SnSi$_7$ [R3, rhombohedral] was studied in GGA-PBEsol, where its average volume per atom equals 19.2 Å³ per atom. MgSc$_2$N$_2$F$_2$ [F$\bar{4}$3m, cubic] was studied in SevenNet-0 (machine-learned potential), where its lowest optical phonon frequency at Γ (imaginary shown as negative) equals 73.80 cm⁻¹. Measurements on Nb0.5Mo0.5 (alloy, bcc, Im-3m) find a Debye temperature of 380 K (calorimetric). NbMo [Pm$\bar{3}$m, cubic] was studied in GGA-PBE, where its elastic tensor component C$_{44}$ equals 61.26 GPa, its Poisson's ratio (Hill) equals 0.335, its longitudinal acoustic velocity (polycrystalline average) equals 5.902 km s⁻¹, its shear sound speed (polycrystalline) equals 2.943 km s⁻¹ and its Debye temperature (elastic) equals 383.9 K. Within LDA, Ag6InAu [P4/mmm] is found to have an average volume per atom of 16.8 Å³ per atom. YMoSe$_3$ [P3m1, trigonal] (ε$_{biax}$ = +1.2% in the (0001) plane) was studied in PBE+D3(BJ), where its average volume per atom equals 26.1 Å³ per atom. Within GGA-PBEsol, a two-dimensional crystal of MoTe$_2$ (uniaxially strained in-plane by +1.6%, normal to a shortest lattice vector, remaining dimensions unchanged) (remark: without LO-TO splitting) is found to have an ω$_{max}$(Γ) of 294 cm⁻¹. In experiments on As (R-3m), the volume is 21.33 Å³/atom (78 K, diffraction). α-As was studied in LDA, where its average volume per atom equals 20.4 Å³ per atom. Within PET-OMat-S (machine-learned potential), strontiofluorite (SrF$_2$) (ε$_{biax}$ = -1% in the (110) plane) is found to have a strain-induced change in total energy of 1.194 meV atom⁻¹ and an average in-plane stress (σ$_{xx}$ + σ$_{yy}$)/2 (tensile > 0) of -1.157 GPa. Within GGA-PBEsol, LiPbAlBi$_2$ [Pmmm, orthorhombic] (ε$_{biax}$ = +3.6% in the (001) plane) is found to have an average volume per atom of 33.7 Å³ per atom. Nb2HfCN2 [I4/mmm] was studied in RPBE (remark: doubtful: it includes the strain energy of another functional's geometry), where its ΔE$_f$ equals -0.90 eV atom⁻¹. ScYN2 [P3m1] (on the lattice of ScInN2) was studied in HSE, where its computed lowest direct band-gap energy E$_{dir}$ equals 4.122 eV. Within GGA-PBEsol, Co$_2$AgAl [Fm$\bar{3}$m, cubic] is found to have an average volume per atom of 12.5 Å³ per atom. BaPbZr2O6 [Amm2] (+4.5% biaxial strain in the (001) plane) was studied in MACE-MPA-0+D3(BJ) (machine-learned potential), where its average volume per atom equals 15.9 Å³ per atom. Within LDA, Pt$_2$CuAl [P4/mmm, tetragonal] (+3.6% [001] uniaxial strain) (remark: without LO-TO splitting) is found to have an ω$_{max}$(Γ) of 260 cm⁻¹. Experimentally, AlCu (C2/m) has a volume of 14.03 Å³/atom (diffraction). Within GGA-PBEsol, AlCu [P$\bar{6}$m2, hexagonal] is found to have an average volume per atom of 13.3 Å³ per atom. Within GGA-PBE, SrSc2PbO6 [P4/mmm] (at 9 GPa) is found to have a DOS near E$_F$ (about ±0.2 eV) of 0.976 states/eV per atom. Within GGA-PBEsol, PtPd$_2$Cd [C2/m, monoclinic] (ε$_{biax}$ = +1.5% in the (100) plane) is found to have a DOS near E$_F$ (about ±0.2 eV) of 0.868 states/eV per atom, a Fermi-surface average of v$_F$ of 3.221 10⁵ m/s and an average in-plane stress (σ$_{xx}$ + σ$_{yy}$)/2 (tensile > 0) of 3.945 GPa. Within GGA-PBE, ZrMo$_5$N$_6$ [C2/m, monoclinic] is found to have a DOS near E$_F$ (about ±0.4 eV) of 0.458 states/eV per atom. Co$_2$AlF$_9$ [C2, monoclinic] was studied in r²SCAN, where its maximum site-projected spin moment equals 3.210 Bohr magnetons. ZnAl [Cmmm, orthorhombic] was studied in GGA-PBE, where its DOS near E$_F$ (about ±0.2 eV) equals 0.367 states/eV per atom and its Fermi-surface average of v$_F$ equals 13.44 10⁵ m/s. SrZnOsO$_4$ [I4mm, tetragonal] (at 1.5 GPa) was studied in GGA-PBEsol, where its lattice parameter a equals 3.770 Å, its lattice parameter c equals 12.48 Å, its crystal density equals 7.622 g cm⁻³, its mean nearest-neighbour (NN) spacing equals 1.975 Å, its shortest bond length from O to its first coordination sphere equals 1.886 Å and its longest center-to-vertex distance in the O coordination polyhedron equals 2.146 Å. Zr$_2$Al [I4/mcm, tetragonal] (ε$_{biax}$ = -0.5% in the (001) plane) was studied in GGA-PBE, where its DOS near E$_F$ (about ±0.2 eV) equals 1.103 states/eV per atom. YScNb$_2$O$_8$ [P1, triclinic] (-1.5% [010] uniaxial strain) was studied in GGA-PBE, where its computed energy band gap equals 2.79 eV. In2GaAlAs4 [I-4] was studied in GGA-PBEsol, where its ΔE$_f$ equals -0.28 eV atom⁻¹. Fe6GaSn [P-6m2] (spins alternating (0001) planes) was studied in SCAN, where its net magnetic moment μ equals 0.10 μB/atom. K$_2$NiVF$_7$ [Imma, orthorhombic] was studied in PBE+U, where its ΔE$_f$ equals -2.98 eV atom⁻¹. Ca$_2$LaFeO$_6$ [R$\bar{3}$, rhombohedral] ((0001)-plane biaxial strain: -3.6%, cell clamped out of plane) was studied in PBE+U, where its maximum site-projected spin moment equals 3.018 Bohr magnetons. Within GGA-PBEsol, Nb$_2$Ir$_3$Co$_3$ [P$\bar{4}$m2, tetragonal] is found to have a crystal density of 14.77 g cm⁻³, a mean nearest-neighbour (NN) spacing of 2.628 Å, a lattice parameter a of 3.746 Å, a lattice parameter c of 7.525 Å and an average nearest-neighbor distance at the 12-coordinate Ir site of 2.660 Å. CSi5 [P-6m2] (-0.5% biaxial strain in the (0001) plane) was studied in GGA-PBEsol, where its average volume per atom equals 16.4 Å³ per atom. CdMnSSe [R3m, rhombohedral] was studied in GGA-PBEsol (remark: not the ground state; doubtful), where its DOS near E$_F$ (about ±0.2 eV) equals 0.162 states/eV per atom and its spin polarisation of the electronic states near the Fermi level equals 43.99 %. Gd$_4$Fe$_3$B$_6$ [R$\bar{3}$m, rhombohedral] was studied in PBE+U, where its ΔE$_f$ equals -0.35 eV atom⁻¹. In the lab, unstrained ZnS (10-layer polytype, P63mc) shows a volume of 19.76 Å³/atom (diffraction). 10H-ZnS [P63mc] (-1.5% biaxial strain in the (10-10) plane) was studied in GGA-PBE, where its average volume per atom equals 19.8 Å³ per atom.